Simulation summary

At the vdW-DF2 level, the (110) surface of rock-salt TiC (space group Fm-3m) (6.1 Å film) shows a density of states N(E) averaged over approximately EF ± 0.2 eV of 0.241 states/eV per atom.
At the HSE06@PBE level, a 2D sheet of ZrHf2Se3S3 shows a calculated electronic band gap of 1.64 eV.
According to PBEsol, Ti4SnGeO12 (space group C222) has a formation energy of -2.53 eV per atom.
According to r2SCAN, Ag (metallic silver) has a density of states N(E) averaged over approximately EF ± 0.4 eV of 0.273 states/eV per atom, a directionally averaged bare plasma frequency of 9.319 eV and a mean ρ0 × λ over crystal directions of 8.521 10⁻¹⁶ Ω m². In experiments on it, the plasma energy is 8.81 eV.
At the r2SCAN level, a PtBaSb(11-20) slab (space group No. 187) (slab thickness = 11.5 Å) shows a density of states N(E) averaged over approximately EF ± 0.2 eV of 0.630 states/eV per atom.
According to PET-OMat-S (machine-learned potential), a monoclinic calcium dicarbide-II(010) slab (slab thickness = 6.1 Å) has a specific surface energy of 0.89 J m-2.
At the HSE06@PBE level, K8Se3S (space group No. 221) shows a calculated electronic band gap of 2.93 eV.
According to PBEsol, Ga3InAl2P6 (space group No. 8) has a volume per atom of 21.0 Å³ per atom.
According to LDA, the (110) surface of potarite (PdHg) (space group P4/mmm) (8.5 Å film) has a WF of 4.85 eV.
At the r2SCAN+D3(BJ) level, Sb substituting for S in PdPtSTe (space group R3m) (1 in 7) shows an a-axis length of 3.834 Å, a c lattice constant of 18.97 Å, a ⟨d⟩ from the doped site to its 3 NNs of 2.549 Å and an atomic volume change ΔΩ/Ω0 of 1.768 %.
At the r2SCAN level, a BiMgK(100) slab (space group No. 129) (slab thickness = 9.7 Å) shows a calculated electronic band gap of 0.90 eV. In the lab, bulk BiMgK (P4/nmm) shows a band gap of 0.02 eV (single crystal, 5.2 K, scanning tunnelling spectroscopy).
According to PET-OMat-S (machine-learned potential), a Sn4PbSe5(100) slab (space group No. 139) (slab thickness = 4.2 Å) has a specific surface energy of 0.14 J m-2.
According to PET-MAD-S 1.6 (machine-learned potential), the (11-20) surface of HfTiC2 (space group R-3m) (4.7 Å film) has a specific surface energy of 3.99 J m-2.
At the PET-OMAD-S (machine-learned potential) level, Si incorporated on the P sublattice (next to 3 Ga and 1 In) in Ga2In2P3As (space group No. 160) (substituted fraction x = 1/12) shows a ΔE_sub of 1.23 eV.
At the PBEsol level, GaAlIn2Sb4 (space group No. 121) shows a volume per atom of 31.7 Å³ per atom.
At the HSE06@PBE level, an α-lithium metagallate(11-20) slab (slab thickness = 7.2 Å) shows a conduction band minimum below the vacuum level of 2.84 eV.